Calculated properties

| compound | space group | functional | result | lab value |
|---|---|---|---|---|
| B1 scandium monosulfide | - | r²SCAN | plasma frequency 6.71 eV; rms Fermi velocity 7.66 ×10⁵ m/s; resistivity times mean free path 8.60 ×10⁻¹⁶ Ω m² | - |
| YPt2Sn | #194 | r²SCAN | plasma frequency 4.77 eV; rms Fermi velocity 6.39 ×10⁵ m/s; resistivity times mean free path 14.7 ×10⁻¹⁶ Ω m²; lowest plasma frequency 3.24 eV; highest plasma frequency 5.38 eV; resistivity times mean free path along best axis 12.1 ×10⁻¹⁶ Ω m² | - |
| Sr2GaSnS5 | #36 | r²SCAN | plasma frequency 1.76 eV; rms Fermi velocity 2.63 ×10⁵ m/s; resistivity times mean free path 44.2 ×10⁻¹⁶ Ω m²; lowest plasma frequency 1.34 eV; highest plasma frequency 2.27 eV; resistivity times mean free path along best axis 25.2 ×10⁻¹⁶ Ω m² | - |
| V2MoB4 | #71 | r²SCAN | plasma frequency 5.11 eV; rms Fermi velocity 4.90 ×10⁵ m/s; resistivity times mean free path 9.79 ×10⁻¹⁶ Ω m²; lowest plasma frequency 4.58 eV; highest plasma frequency 5.58 eV; resistivity times mean free path along best axis 8.06 ×10⁻¹⁶ Ω m² | - |
| ScCuSi | #189 | r²SCAN | plasma frequency 2.15 eV; rms Fermi velocity 4.06 ×10⁵ m/s; resistivity times mean free path 44.6 ×10⁻¹⁶ Ω m²; lowest plasma frequency 1.78 eV; highest plasma frequency 2.74 eV; resistivity times mean free path along best axis 28.7 ×10⁻¹⁶ Ω m² | - |
| CaZrIr4Si4 | #123 | r²SCAN | plasma frequency 3.31 eV; rms Fermi velocity 5.49 ×10⁵ m/s; resistivity times mean free path 26.3 ×10⁻¹⁶ Ω m²; lowest plasma frequency 3.24 eV; highest plasma frequency 3.35 eV; resistivity times mean free path along best axis 26.1 ×10⁻¹⁶ Ω m² | - |
| Tm5Ge3C | #193 | r²SCAN | plasma frequency 2.03 eV; rms Fermi velocity 2.26 ×10⁵ m/s; resistivity times mean free path 29.5 ×10⁻¹⁶ Ω m²; lowest plasma frequency 1.26 eV; highest plasma frequency 3.03 eV; resistivity times mean free path along best axis 14.5 ×10⁻¹⁶ Ω m² | - |
| Sr2Zn2Si | #12 | r²SCAN | plasma frequency 2.26 eV; rms Fermi velocity 3.64 ×10⁵ m/s; resistivity times mean free path 37.7 ×10⁻¹⁶ Ω m²; lowest plasma frequency 1.74 eV; highest plasma frequency 2.72 eV; resistivity times mean free path along best axis 28.0 ×10⁻¹⁶ Ω m² | - |
| metallic lithium | #229 | r²SCAN | plasma frequency 6.96 eV; rms Fermi velocity 9.50 ×10⁵ m/s; resistivity times mean free path 9.65 ×10⁻¹⁶ Ω m² | plasma energy 6.4 eV (by fitting optical data) |
| ScCo4B4 | P42/nmc | r²SCAN | plasma frequency 1.97 eV; rms Fermi velocity 2.09 ×10⁵ m/s; resistivity times mean free path 30.6 ×10⁻¹⁶ Ω m²; lowest plasma frequency 0.99 eV; highest plasma frequency 2.31 eV; resistivity times mean free path along best axis 23.0 ×10⁻¹⁶ Ω m² | - |
| PdPtAgBi | F-43m | r²SCAN | plasma frequency 5.46 eV; rms Fermi velocity 7.01 ×10⁵ m/s; resistivity times mean free path 12.1 ×10⁻¹⁶ Ω m² | - |
| Ni2RuIr | #8 | r²SCAN | plasma frequency 5.53 eV; rms Fermi velocity 3.90 ×10⁵ m/s; resistivity times mean free path 6.97 ×10⁻¹⁶ Ω m²; lowest plasma frequency 3.36 eV; highest plasma frequency 6.44 eV; resistivity times mean free path along best axis 5.27 ×10⁻¹⁶ Ω m² | - |